[SevenNet-l3i5 (machine-learned potential)] Cd2Zn2S3Te [Pmmm, no. 47]: lowest optical phonon frequency at Γ (imaginary shown as negative) = -137.4 1/cm
[DFT-LDA] LaYNb2O8 [C2, no. 5]: theoretical bandgap energy = 3.51 eV
[GGA-PBEsol] SrPd2Sb2 [I4/mmm, no. 139], 8 GPa: average DOS within approximately ±0.2 eV of the Fermi level = 0.343 states/eV per atom
[PET-MAD-S 1.6 (machine-learned potential)] IrCo3Si8 [R-3m, no. 166], 4 GPa: V/N = 12.9 Å^3/atom
[SevenNet-0 (machine-learned potential)] anatase TiO2 [I41/amd]: elastic stiffness constant C44 = 41.44 GPa, νH = 0.373, aggregate compressional wave velocity VP = 8.028 km s⁻¹, transverse acoustic velocity vT in polycrystalline form = 3.607 km s⁻¹, θD from the mean sound velocity = 533.0 K [experiment: TiO2 (phase not stated): longitudinal speed of sound 9.15 km/s (298 K), Debye temperature 782 K; TiO2 (rutile, P42/mnm): Poisson's ratio 0.278 (single crystal, 298 K, Hill average from single-crystal constants, ultrasonic pulse), transverse speed of sound 5.14 km/s (polycrystal, Hill average from single-crystal data)]
[GGA-PBEsol] CoCuIn3 [P3m1, no. 156] (remark: doubtful: it includes the strain energy of another functional's geometry): formation energy = -0.02 eV/atom
[RPBE] VP2O7 [P2_1/c, no. 14], biaxial ε∥ = -2.4%, (001) plane: theoretical bandgap energy = 0.00 eV
[PET-OMAD-S (machine-learned potential)] WPN3 [Amm2, no. 38], +2% biaxial strain in (010), no Poisson relaxation: E_strained − E_unstrained = 17.01 meV/atom, average of the two in-plane principal stresses (tension taken as positive) = 9.856 GPa
[DFT-LDA] CoAuAl3 [P3m1, no. 156], uniaxially strained by +2% along [0001]: average DOS within approximately ±0.2 eV of the Fermi level = 0.225 states/eV per atom, E_strained − E_unstrained = 4.232 meV/atom, uniaxial stress (tension positive) = 4.559 GPa
[GGA-PBE] Li2PNbS6 [R3]: formation energy = -0.66 eV/atom
[GW (G0W0 from PBE)] 1T-zirconium(IV) selenide: theoretical minimum vertical band gap = 1.839 eV [experiment: smallest direct gap 1.61 eV]
[rev-vdW-DF2] NiZnN2Cl2 [Amm2, no. 38], 6 GPa: cell length a = 3.487 angstrom, lattice parameter b = 3.185 angstrom, lattice parameter c = 14.73 angstrom, density = 4.525 g/cm³, average nearest-neighbor distance = 1.969 angstrom, minimum first-shell distance around Cl = 1.989 angstrom
[GGA-PBEsol] Ba3ZrTi2O9 [P4/mmm, no. 123], +3% shear deformation between [100] and [001]: E_strained − E_unstrained = 4.018 meV/atom, shear stress component = 3.215 GPa
[GGA-PBEsol] SnPtS4, two-dimensional (2D) nanosheet: ionization potential (IP) = 6.25 eV
[DFT-LDA] Mn2SbBi [P-6m2]: total magnetic moment per atom = 1.74 Bohr magnetons per atom
[r²SCAN] indium(II) sulfide, two-dimensional (2D) nanosheet: ionization potential (IP) = 6.59 eV
[PBE+D3(BJ)] AlB5N3P3 [Cm, no. 8]: formation energy = -0.36 eV/atom
[GGA-PBE] nickel subsulphide [R32, no. 155], biaxial ε∥ = +1.5%, (0001) plane (remark: without LO-TO splitting): top zone-centre optical mode = 324 1/cm [experiment: unstrained Ni3S2 (R32): highest zone-centre phonon 351 cm⁻¹ (Raman)]
[GGA-PBE] AuLi2F3 [I4/mmm, no. 139]: average DOS within approximately ±0.2 eV of the Fermi level = 0.124 states/eV per atom
[GFN1-xTB (tight binding)] rock-salt TiN [Fm-3m], +3% shear strain between [001] and [110]: E_strained − E_unstrained = 2.674 meV/atom, shear stress component = 3.085 GPa
[GGA-PBE] Ru2GeSi [P21], -1.6% uniaxial strain along [010]: cell length a = 4.837 angstrom, lattice parameter b = 4.739 angstrom, lattice parameter c = 4.852 angstrom, density = 9.044 g/cm³, average nearest-neighbor distance = 2.427 angstrom, minimum first-shell distance around Ru = 2.413 angstrom
[SevenNet-l3i5 (machine-learned potential)] Fe2CoNi3B6 [Amm2, no. 38], biaxial ε∥ = -1.5%, (010) plane: E_strained − E_unstrained = 4.060 meV/atom, average of the two in-plane principal stresses (tension taken as positive) = -5.533 GPa
[r²SCAN] L12 Pt3Ge [Pm-3m, no. 221]: density = 17.91 g/cm³, average nearest-neighbor distance = 2.783 angstrom, cell length a = 3.936 angstrom, mean Ge-site bond distance (CN = 12) = 2.783 angstrom
[DFT-LDA] AlB5N6 [Amm2, no. 38], 4.5 GPa (remark: doubtful): harmonic mean of the directional hole effective masses = 1.152 m₀
[bond-order (force field)] ordered CdSe0.5Te0.5 [Cm, no. 8], biaxial ε∥ = -2%, (001) plane: E_strained − E_unstrained = 5.395 meV/atom, average of the two in-plane principal stresses (tension taken as positive) = -1.536 GPa
[r²SCAN] RbKNb2O6 [P4/mmm, no. 123]: electron effective mass m* = 0.42 m₀
[HSE06@PBE] CsTlAs2F12 [P-1, no. 2]: theoretical bandgap energy = 6.22 eV
[GGA-PBEsol] GaInPSb [R3m, no. 160], uniaxially strained by -0.8% along [0001]: lowest optical phonon frequency at Γ (imaginary shown as negative) = 45.06 1/cm
[GLLB-SC] antimony tritelluride, two-dimensional (2D) nanosheet: theoretical minimum vertical band gap = 1.405 eV
[GGA-PBE] Ta3S5Te, two-dimensional (2D) nanosheet, under an in-plane biaxial strain of +4% (remark: doubtful): average DOS within approximately ±0.2 eV of the Fermi level = 0.360 states/eV per atom
[GGA-PBEsol] CaGa2 [P6_3/mmc, no. 194], 2 GPa: theoretical bandgap energy = 0.00 eV
[GGA-PBE] K2FeGaAs2 [Cmce, no. 64]: highest spin moment of any atom = 2.750 μ_B